* monoclinic ordered Ge0.75Si0.25 (space group Cm, #8): HSE03 calculated bandgap energy 0.75 eV
* tetragonal Rb3TiF7 (space group P4/mbm, #127), -1% uniaxial strain along [100]: PET-OMAD-S (machine-learned potential) energy difference ΔE with respect to the unstrained lattice 0.089 meV/atom, uniaxial normal stress (compression negative) -0.165 GPa
* stannite Cu2HgGeS4 (space group I-42m, #121): PBEsol density 5.624 g/cm^3, average nearest-neighbor distance ⟨d_NN⟩ 2.300 Å, lattice parameter a 5.463 Å, c 10.46 Å, Hg-site bond length averaged over the 4 nearest neighbours 2.548 Å; vs experimental value: density 5.5339 g/cm³ (tetragonal, low-temperature modification, X-ray density), a = 5.487, c = 10.542 Å (diffraction)
* W (space group Fm-3m): SevenNet-0 (machine-learned potential) (remark: doubtful: the cell is unstable against strain in DFT) elastic stiffness constant C11 148.4 GPa, elastic stiffness constant C12 213.6 GPa, elastic stiffness constant C44 -59.47 GPa